NiCuZn$_{2}$ in No. 47 by DFT (r2SCAN) => mean atomic volume 12.0 Å³/atom
GaAlAsSb in No. 156 by DFT (PBEsol) => mean atomic volume 26.0 Å³/atom
ordered Ga$_{0.5}$Al$_{0.5}$Sb in No. 160, biaxial ε$_{∥}$ = +1.5%, (0001) plane by DFT (PBE) => relative change in the (0001) interplanar spacing -0.707 %
Fe2Co3Pt3 in Pmmm by DFT (PBE) => mean atomic volume 13.1 Å³/atom
Mn$_{3}$PO$_{4}$F$_{3}$ in No. 146 by PBE+U => magnetic moment per atom 0.00 μ_B/atom
Cd$_{2}$VAsO$_{7}$ in No. 12, sheared by +3.6% between the [100] and [010] axes by DFT (LDA) => CBM effective mass 1.95 mₑ
cobalt(II) niobate in No. 136 by DFT (PBEsol) => heat of formation -2.31 eV atom⁻¹
SrAl2ZrO6 in I-42m by DFT (PBEsol) => unit cell dimension a 5.192 angstrom, lattice constant c 7.498 angstrom, crystal density 5.402 g/cm3, average distance from each atom to its closest neighbor 1.978 angstrom, shortest Al–neighbor distance in the first coordination shell 1.874 angstrom, distance from aluminum to the furthest atom in its first coordination sphere 1.914 angstrom
Na$_{2}$HOI in No. 62 by SevenNet-l3i5 (machine-learned potential) => mean atomic volume 25.2 Å³/atom
Fe$_{3}$Co$_{5}$ in No. 25, +1.5% strain applied along the [001] axis by DFT (LDA) => magnetic moment per atom 2.04 μ_B/atom
rubidium fluoride in No. 216 by PBE+D3(BJ) => Voigt–Reuss–Hill shear modulus 2.69 GPa, Young's modulus (Voigt–Reuss–Hill average) 7.70 GPa, ΔE relative to the B1 phase 110.7 meV atom⁻¹, Poisson's ratio ν$_{H}$ in the Hill approximation 0.432 [experiment: RbF (NaCl structure, Fm-3m): Young's modulus = 33.35 GPa (polycrystal, 298 K, Voigt-Reuss-Hill average of single-crystal constants, from single-crystal elastic constants); RbF (rock salt, Fm-3m): Poisson's ratio = 0.299 (295 K, Hill average of single-crystal constants, ultrasonic pulse); RbF (rocksalt, Fm-3m): shear modulus = 13 GPa]
HgZnSe2 in P-3m1 by PBEsol+D3(BJ) => mean atomic volume 23.5 Å³/atom
DyNbS$_{4}$ in No. 119, P = 1 GPa by DFT (PBEsol) (remark: doubtful) => D(E) averaged from about 0.2 eV below to about 0.2 eV above E$_{F}$ 1.131 states/eV per atom
Ce$_{2}$CoZrO$_{6}$ in No. 225 by DFT (PBE) => mean atomic volume 12.6 Å³/atom
Hf$_{2}$ZrTiO$_{8}$ in No. 82, biaxial ε$_{∥}$ = -1.2%, (100) plane by DFT (PBEsol) (remark: doubtful) => CBM effective mass 2.81 mₑ
Ba2Hf7S16 in R-3 by DFT (PBEsol) => mean atomic volume 22.1 Å³/atom
LaPbGe in No. 187 by PET-OMat-S (machine-learned potential) => c$_{11}$ 67.08 GPa, c$_{12}$ 84.15 GPa, c$_{13}$ 25.92 GPa, c$_{33}$ 76.76 GPa, c$_{44}$ 17.65 GPa
In$_{2}$GaAlSe$_{6}$ in No. 187 by SevenNet-l3i5 (machine-learned potential) => c$_{44}$ 22.79 GPa, Poisson's ratio ν$_{H}$ in the Hill approximation 0.365, longitudinal sound speed in the polycrystalline material 3.733 km/s, v$_{t}$ (polycrystal) 1.723 km/s, elastic-constant Debye temperature T$_{D}$ 196.1 K
Hf$_{2}$VS$_{4}$Se$_{2}$, freestanding sheet by DFT (LDA) => work function Φ 5.94 eV
ZrW$_{2}$ in No. 227, -1.2% strain applied along the [111] axis by PET-MAD-S 1.6 (machine-learned potential) => mean atomic volume 18.5 Å³/atom [experiment: unstrained ZrW2 (Fd-3m): volume = 18.36 Å³/atom (diffraction)]
InSbPAs in No. 25 by MACE-MPA-0 (machine-learned potential) => heat of formation 0.04 eV atom⁻¹
Y3In2GaN6 in P4mm by HSE03 => calculated E$_{g}$ 1.07 eV
Al2InGa3Sb6 in P31m, -1.2% biaxial strain in the (0001) plane by DFT (PBEsol) => relative change in the (0001) interplanar spacing 0.536 %
PtCd$_{2}$Zn in No. 123, -2% strain applied along the [001] axis by DFT (PBEsol) => unit cell dimension a 3.518 angstrom, lattice constant c 5.547 angstrom, crystal density 11.74 g/cm3, average distance from each atom to its closest neighbor 2.761 angstrom, shortest Pt–neighbor distance in the first coordination shell 2.774 angstrom, distance from platinum to the furthest atom in its first coordination sphere 2.842 angstrom
GeSi7 in Pm, on the lattice of PbSi7 by DFT (PBEsol) => elastic-constant Debye temperature T$_{D}$ 549.9 K
PtNiCu2 in Cm by DFT (r2SCAN) (remark: doubtful: it includes the strain energy of another functional's geometry) => heat of formation -0.05 eV atom⁻¹
NbW$_{3}$Se$_{8}$ in No. 25 by PBE+D3(BJ) => heat of formation -0.62 eV atom⁻¹
scandium orthoaluminate in No. 140 by revPBE => CBM effective mass 1.22 mₑ
AgNaO in No. 123 by SevenNet-0 (machine-learned potential) => elastic-constant Debye temperature T$_{D}$ 301.4 K
silicon(IV) oxide in No. 180 by DFT (PBEsol) => CBM effective mass 0.83 mₑ [experiment: SiO2 (amorphous): electron mass = 0.5 m_e (film, tunnelling effective mass, thermally grown thin oxide, Fowler-Nordheim tunnelling)]
HfZrBr$_{4}$Cl$_{4}$ in No. 3 by rSCAN => calculated smallest direct gap 3.254 eV
NbNiGe2Si2 in C2 by DFT (r2SCAN) => D(E) averaged from about 0.2 eV below to about 0.2 eV above E$_{F}$ 0.642 states/eV per atom